Computed values

SevenNet-l3i5+D3(BJ) (machine-learned potential) run on MgZnO2 [No. 187], biaxial ε∥ = -2.25%, (10-10) plane finished: energy difference ΔE with respect to the unstrained lattice = 5.553 meV atom⁻¹, average in-plane stress (σxx + σyy)/2 (tensile > 0) = -3.531 GPa
PBE+D3(BJ) run on NbReS3Se [No. 156] finished: calculated VBM–CBM gap = 0.00 eV
r2SCAN+D3(BJ) run on W2SSe2Te [No. 156] finished: formation enthalpy = -0.53 eV/atom
r2SCAN meta-GGA run on In3GaS6 [No. 146], (0001) in-plane biaxial strain of +3%, no out-of-plane cell relaxation finished: average nearest-neighbor distance = 2.558 angstrom, smallest first-neighbour distance of indium = 2.601 angstrom, longest In bond length in the first coordination shell = 2.796 angstrom
PET-OMat-S (machine-learned potential) run on In3BAs4 [No. 6] finished: volume = 25.1 Å³ per atom
PET-OMat-S+D3(BJ) (machine-learned potential) run on In3P2As [No. 156], biaxial ε∥ = +0.75%, (0001) plane finished: volume = 26.8 Å³ per atom
PET-OMat-S (machine-learned potential) run on IrCo4Al7 [No. 47], biaxial ε∥ = +0.5%, (001) plane finished: volume = 15.0 Å³ per atom
r2SCAN meta-GGA run on elpasolite K2NaFeF6 finished: magnetic moment = 0.50 μ_B/atom
DFT (PBEsol) run on In3GaP2As2 [P3m1] finished: formation enthalpy = -0.21 eV/atom
WC run on PbGe9 [No. 160] finished: calculated VBM–CBM gap = 0.00 eV
MACE-MPA-0 (machine-learned potential) run on In2GaAlO6 [No. 187], biaxial ε∥ = -1.5%, (0001) plane finished: energy difference ΔE with respect to the unstrained lattice = 5.031 meV atom⁻¹, average in-plane stress (σxx + σyy)/2 (tensile > 0) = -4.762 GPa
DFT (PBEsol) run on Ba2AlTaO6 (barium aluminum tantalate) [No. 123] (remark: doubtful) finished: average high-frequency dielectric constant = 4.984
MACE-MPA-0 (machine-learned potential) run on CoCu2 [No. 12] finished: formation enthalpy = 0.14 eV/atom
DFT (PBE) run on HfO2 [P42/nmc], -2% biaxial strain in the (110) plane finished: static dielectric constant κ = 64.2 [experimental value: unstrained HfO2 (phase not stated): static permittivity = 25 (bulk value)]
DFT (PBE) run on beta-disodium disulfide [No. 194], 6 GPa finished: volume strain εV = -15.12 %
PET-OMAD-S (machine-learned potential) run on Au3Cu3Sn5Bi [P3m1] finished: compression modulus = 83 GPa
MACE-MPA-0 (machine-learned potential) run on CsS2O6 [No. 227] finished: lowest Γ-point phonon frequency excluding acoustic modes (imaginary reported as negative) = -507.3 1/cm
PW91 run on AgNiCuAl [No. 99] (remark: doubtful) finished: Fermi-surface average of vF = 6.679 10⁵ m/s
r2SCAN meta-GGA run on HCrO2 [No. 31] (remark: not the ground state) finished: volume = 7.8 Å³ per atom [experimental value: volume = 7.70 Å³/atom (diffraction)]
DFT (PBEsol) run on BaCaSn2O6 [No. 123] finished: CBM effective mass = 0.19 m_e
MACE-MPA-0 (machine-learned potential) run on Mo4AlSe8 [No. 216] finished: polycrystalline shear modulus in the Voigt-Reuss-Hill approximation = 36.42 GPa, E_VRH = 95.27 GPa, C11 = 125.8 GPa, C12 = 61.03 GPa, C44 = 39.39 GPa, Poisson's ratio (Hill) = 0.308
PET-OMat-S (machine-learned potential) run on AgInBi [Imm2], +2% uniaxial strain along [010] finished: volume = 25.8 Å³ per atom
DFT (PBEsol) run on Ta4N5 [No. 87], biaxial ε∥ = -1%, (110) plane finished: volume = 10.9 Å³ per atom
PET-OMat-S (machine-learned potential) run on CaCdFe4O8 [No. 160] finished: compression modulus = 136 GPa
MS2 run on ZrSSe, 2D slab finished: hole effective mass (harmonic mean over directions) = 0.237 m_e
DFT (PBEsol) run on cubic ZrO2 [Fm-3m] finished: volume = 10.8 Å³ per atom [experimental value: volume = 10.99 Å³/atom (diffraction)]
PET-MAD-S 1.6 (machine-learned potential) run on PdIrGe [No. 194], 4 GPa finished: volume = 14.2 Å³ per atom
DFT (PBE) run on PbSi5C6 [No. 156] (remark: doubtful: the gap is so narrow that the bands may be inverted) finished: hole effective mass (harmonic mean over directions) = 0.633 m_e
SevenNet-l3i5 (machine-learned potential) run on GeSnSSe [No. 160] finished: polycrystalline shear modulus in the Voigt-Reuss-Hill approximation = 13.77 GPa, E_VRH = 36.19 GPa, C11 = 69.25 GPa, C12 = 28.06 GPa, C13 = 27.65 GPa, C33 = 27.82 GPa
DFT (PBEsol) run on Ti3VO8 [Cmmm] finished: magnetic moment = 0.08 μ_B/atom
SCAN run on YSc3Al3N7 [R3m] (remark: doubtful: it includes the strain energy of another functional's geometry) finished: formation enthalpy = -1.74 eV/atom
DFT (PBEsol) run on SnGeSeTe [No. 99], +3% strain applied along the [100] axis finished: energy difference ΔE with respect to the unstrained lattice = 3.435 meV atom⁻¹, uniaxial stress σ (positive in tension) = 1.351 GPa